Calculated properties

When a neutral missing gold atom in Ca2PdAu in P4/mmm (supercell of 32 atoms) is calculated with DFT-r2SCAN, the avg. 1NN radial relaxation around the defect (+ outward, − inward) is 0.004 Å and the maximum host-atom displacement is 0.022 Å.

We ran DFT-PBEsol on a neutral missing oxygen atom (6-fold site) in Mg6SiO8 in Fm-3m (60-atom supercell, referenced to the pure elements) and found that its formation enthalpy is 6.9 eV.

When a Zr5Fe4Rh(1 1 0) slab in P4/mmm (6.7 Å thick film) is calculated with DFT-PBEsol, the D(E) averaged from about 0.2 eV below to about 0.2 eV above EF is 1.177 states/eV per atom, the near-EF spin polarization is -37.02 % and the highest spin magnetic moment among all atomic sites is 1.476 μB.

When ruthenium replacing lithium in ferroelectric lithium metaniobate (with 25% ruthenium) is calculated with DFT-HSE06 (remark: doubtful), the calculated maximum bandgap in the neighbourhood of the Fermi energy is 2.216 eV. In the lab, undoped LiNbO3 (R3c) shows a band gap of 3.76 eV (powder, diffuse reflectance).

We ran DFT-PBEsol on a slab model of the (10-10) surface of Sc3As2S (film thickness ~10 Å, {211}-oriented with respect to the parent cubic axes, Er in place of the outermost Sc) and found that its D(E) averaged from about 0.2 eV below to about 0.2 eV above EF is 1.276 states/eV per atom, its near-EF spin polarization is -58.93 % and its highest spin magnetic moment among all atomic sites is 2.361 μB.

When BaLaCuS3 in Pnma is calculated with DFT-r2SCAN, the lattice parameter along the a axis is 11.37 Å, the lattice constant b is 4.243 Å and the unit-cell parameter c is 11.83 Å.

We ran PBEsol+D3(BJ) on an AlB2P2As(1 0 0) slab in I-4m2 (5.2 Å thick film) (remark: doubtful: it includes the strain energy of another functional's geometry) and found that its surface energy is 1.6 J m-2.

When a neutral missing indium atom in ZrAuInSn in Pmmm (supercell of 32 atoms) is calculated with DFT-PBEsol, the D(E) averaged from about 0.4 eV below to about 0.4 eV above EF is 0.419 states/eV per atom.

We ran TASK on a LaAuZn2In(1 0 0) slab in I-4m2 (8.7 Å thick film) (remark: doubtful) and found that its D(E) averaged from about 0.2 eV below to about 0.2 eV above EF is 0.412 states/eV per atom.

We ran EV93 on a PtPd3Ag2(0 0 1) slab in P21/m (8.4 Å thick film) and found that its work function Φ is 4.1 eV.

When Nb2CrFe3 in R-3m is calculated with optB88-vdW, the D(E) averaged from about 0.4 eV below to about 0.4 eV above EF is 1.338 states/eV per atom.

When the (100) surface of Ir3Zn in I4/mmm (9.6 Å film) is calculated with r2SCAN+D3(BJ), the surface energy is 3.2 J m-2.

When the (10-10) surface of Ti6BP2 in P-62m (22.6 Å film) is calculated with r2SCAN-L, the D(E) averaged from about 0.2 eV below to about 0.2 eV above EF is 0.693 states/eV per atom.

When antimony replacing yttrium (site 3 of 4) in Ba3Y4O9 in R3 (substituted fraction x = 1/8) is calculated with DFT-PBEsol, the lattice parameter along the a axis is 6.066 Å, the unit-cell parameter c is 25.40 Å, the mean dopant-site bond length (CN = 6) is 2.459 Å and the volume change per atom is 1.069 %.

We ran DFT-HSE06 on TiTaNbRu3 in P4mm and found that its D(E) averaged from about 0.4 eV below to about 0.4 eV above EF is 0.505 states/eV per atom.

When a Sc2Ru3In(1 0 0) slab in Cmmm (4.4 Å thick film) is calculated with DFT-PBEsol, the surface energy is 1.9 J m-2.